DFT (r2SCAN) predicts that the (010) face of CdZn3Se2Te2 (space group #8) (8.4 Å film) has a calculated band gap of 2.2 eV.

DFT (r2SCAN) gives a neutral interstitial carbon atom (C_i) in FeRh2S4 (space group #141) (28-atom cell) a N(E) within ~0.4 eV of E_F of 0.547 states/eV per atom.

SOGGA11 predicts that W2IrCo (space group P4/mmm) has a N(E) within ~0.4 eV of E_F of 0.610 states/eV per atom.

BEEF-vdW predicts that Cu5Ge (space group #12) has a N(E) within ~0.4 eV of E_F of 0.298 states/eV per atom.

DFT-LDA predicts that a substitutional boron impurity at the beryllium site (B_Be) in beta-BeH2O2 (1 in 8) (remark: doubtful: it includes the strain energy of another functional's geometry) has a substitution energy of 4.3 eV.

DFT (PBEsol) gives the (100) face of In4SbTe3 (space group #139) (12.3 Å film) a work function of 4.4 eV.

hybrid DFT (HSE06) predicts that the neutral tellurium self-interstitial (Te_i) in NaZr2AsTe2 (space group #166) (24-atom cell, from the pure elements) (remark: doubtful: it includes the strain energy of another functional's geometry) has a formation energy of 2.2 eV.

rVV10 predicts that a neutral vacancy on the niobium sublattice (V_Nb) in NbOCl2Br (space group #5) (30-atom cell, from the pure elements) has a formation energy of 10.2 eV.

r²SCAN+rVV10 gives a substitutional indium impurity at the vanadium site (In_V) in NbVO5 (space group #62) (1 in 4) a substitution energy of 8.5 eV.

DFT (r2SCAN) gives the (001) face of Ta5Nb6Pd (space group #71) (6.9 Å film) a N(E) within ~0.2 eV of E_F of 1.397 states/eV per atom.

HISS gives Ta3Nb2C5 (space group Immm) a N(E) within ~0.4 eV of E_F of 0.272 states/eV per atom.

DFT (PBEsol) predicts that Y2PdCuAl4 (space group Amm2) has a N(E) within ~0.4 eV of E_F of 0.354 states/eV per atom.

PET-OMAD-S (machine-learned potential) predicts that palmierite-type Sr3P2O8 has a V/N of 13 A^3/atom. Experimentally, it has a volume of 12.76 Å³/atom (diffraction).

DFT (PBEsol) gives Pd substituting for Au (site 2 of 3) in V2Au3 (space group P4/nmm) (1 in 24) (remark: not the ground state) an a of 3.284 Å, a lattice constant c of 14.35 Å, an average distance from the impurity site to the 14 nearest atoms of 2.897 Å and a relative variation of the volume per atom of -0.536 %.

hybrid DFT (HSE06) predicts that Sn substituting for Ga in CoGaB2O6 (space group R-3) (1 in 4) (remark: doubtful: the cells may be in different spin or electronic states, so their differences needn't come from the stated change) has a net magnetic moment of the simulation cell (spin only) of 15 μ_B and a highest spin moment of any atom of 3.238 μ_B.

hybrid DFT (HSE06) predicts that Zr2Co2Cu (space group #127) has a calculated band gap of 0.0 eV.

DFT (r2SCAN) predicts that a substitutional ruthenium impurity at the cobalt site (Ru_Co) in full-Heusler Co2FeAl (12.5% Ru) has a N(E) within ~0.4 eV of E_F of 0.402 states/eV per atom, a spin polarization P close to the Fermi level of -5.30 %, a net magnetic moment of the simulation cell (spin only) of 19.26 μ_B and a highest spin moment of any atom of 2.981 μ_B.

DFT (r2SCAN) predicts that Ga5AlSb6 (space group #6) has an a of 7.516 Å, a unit-cell parameter b of 4.346 Å and a lattice constant c of 10.62 Å.

DFT (r2SCAN) predicts that a substitutional germanium impurity at the silicon site (Ge_Si) in Ti2RhSi2 (space group #127) (1 in 12) has a N(E) within ~0.4 eV of E_F of 0.507 states/eV per atom.

DFT (PBEsol) predicts that Sr2CaPd3Sb4 (space group #115) has a N(E) within ~0.4 eV of E_F of 0.420 states/eV per atom.

HISS predicts that a neutral vacancy on the barium sublattice (V_Ba) in Ba2ZnGa4Ge3 (space group #115) (30-atom cell) has a N(E) within ~0.4 eV of E_F of 0.256 states/eV per atom.

DFT (PBEsol) predicts that a (11-20)-oriented slab of MgZnIn (about 9 Å thick, with Sn for the outermost In) has an avg. NN distance r_NN of 2.824 Å, a height difference Δz between the highest and lowest atoms of 7.775 Å and a distance from a substituent to the closest unsubstituted atom of the slab of 2.778 Å.

r²SCAN+SOC predicts that the (11-20) surface of MoAlN2 (space group P3m1) (7.5 Å film) has a calculated band gap of 0.0 eV.

DFT (r2SCAN) predicts that a (10-10)-oriented slab of SrPt2CuSi2 (about 11 Å thick (on the ordered crystal's own axes), with Pd for the outermost Pt) has a work function of 4.4 eV.